GaAlNP (Pmm2), +1% biaxial strain in the (001) plane by GGA-PBE → atomic volume 16 Å³/atom
HgBiO2 (P4mm, tetragonal) by PBE+D4+U → atomic volume 18 Å³/atom
VSnS4 (Cmmm), at 2 GPa by PET-OMat-S (machine-learned potential) → atomic volume 21 Å³/atom
SnSi4C3Ge2 (R3m, rhombohedral) by GGA-PBE → atomic volume 16 Å³/atom
NbTi3Si2Ge2 (Pmmm, orthorhombic), under uniaxial strain of -1% in the [001] direction by PET-OMAD-S (machine-learned potential) → atomic volume 15 Å³/atom
ZnSn3O4 (P4mm, tetragonal), external pressure of 0.5 GPa by DFT-LDA → atomic volume 16 Å³/atom
ScTaO2S2 (R-3m, rhombohedral) by SevenNet-0 (machine-learned potential) → atomic volume 15 Å³/atom
ZnAl2O4 spinel (Fd-3m, cubic), (001) in-plane biaxial strain of -2.4% by rigid-ion Morse (force field) → atomic volume 9 Å³/atom; vs experiment: unstrained ZnAl2O4 (Fd-3m): volume = 9.46 Å³/atom (diffraction)
inverse perovskite Ba3PbO by r²SCAN → atomic volume 33 Å³/atom; vs experiment: volume = 32.54 Å³/atom (diffraction)
PtTe2 (P-3m1) by vdW-DF (remark: doubtful: it relaxed to a cell whose proportions differ from the given one's by over 8%) → atomic volume 29 Å³/atom; vs experiment: volume = 24.43 Å³/atom (diffraction)
In3P2As (C2221, orthorhombic) by GGA-PBE → atomic volume 27 Å³/atom
RhPtAl2 (P4/mmm, tetragonal) by GGA-PBE → atomic volume 14 Å³/atom
3R-WSe2 by rev-vdW-DF2 → atomic volume 21 Å³/atom; vs experiment: WSe2 (P63/mmc): volume = 20.15 Å³/atom (diffraction)
BaPbZr2O6 (Pmm2) by GGA-PBE → atomic volume 15 Å³/atom
NaNbSeS (P-6m2, hexagonal) by MACE-MPA-0 (machine-learned potential) → atomic volume 20 Å³/atom
CsHgSbSe3 (Cmc21), -1% biaxial strain in the (100) plane by DFT-LDA → atomic volume 29 Å³/atom